Formula	Symmetry	System	Method	Result	measured
GaSb<sub>3</sub>STe<sub>5</sub>	R3m, #160	-	DFT-LDA	cell volume per atom 28.4 A^3/atom	-
CdGe<sub>2</sub>I<sub>6</sub>	P-3m1, #164	-	HSE06@PBE	calculated minimum vertical band gap 2.741 eV	-
Ba<sub>2</sub>SnPbO<sub>6</sub>	P4/mmm, #123	ε<sub>biax</sub> = -3% in the (100) plane, all other strains zero	DFT (PBEsol)	average distance from each atom to its closest neighbor 2.197 Å; shortest center-to-vertex distance in the Ba coordination polyhedron 2.857 Å; distance from Ba to its farthest first-shell neighbor 2.953 Å	-
Pb<sub>2</sub>YNbO<sub>6</sub>	Fm-3m, #225	-	DFT (PBEsol)	volumetric mass density 7.965 g/cm3; average distance from each atom to its closest neighbor 2.189 Å; cell length a 8.326 Å; average nearest-neighbor distance at the 12-coordinate Pb site 2.946 Å	-
cubic CsPbBr3	Pm-3m	-	DFT (PBEsol)	polycrystalline shear modulus in the Voigt-Reuss-Hill approximation 8.73 GPa; E<sub>VRH</sub> 23.02 GPa; single-crystal elastic constant C11 51.78 GPa; single-crystal elastic constant C12 5.77 GPa; single-crystal elastic constant C44 3.94 GPa	C44 = 2.45 GPa (at 420 K, by inelastic neutron scattering, on a single crystal); CsPbBr3 (Pnma): Young's modulus = 15.8 GPa
RhNiAl2	P4/mmm	-	SevenNet-0 (machine-learned potential)	bulk modulus B 178 GPa	-
SnSSe	P2/m, #10	[001] axis strained uniaxially by +2%	B3PW91	calculated minimum vertical band gap 2.004 eV	-
TiO<sub>2</sub>	P4<sub>2</sub>/nmc, #137	under 4 GPa	DFT (PBEsol)	cell volume per atom 9.4 A^3/atom	TiO2 (P42/mnm) at ambient pressure: volume = 10.41 Å³/atom (diffraction)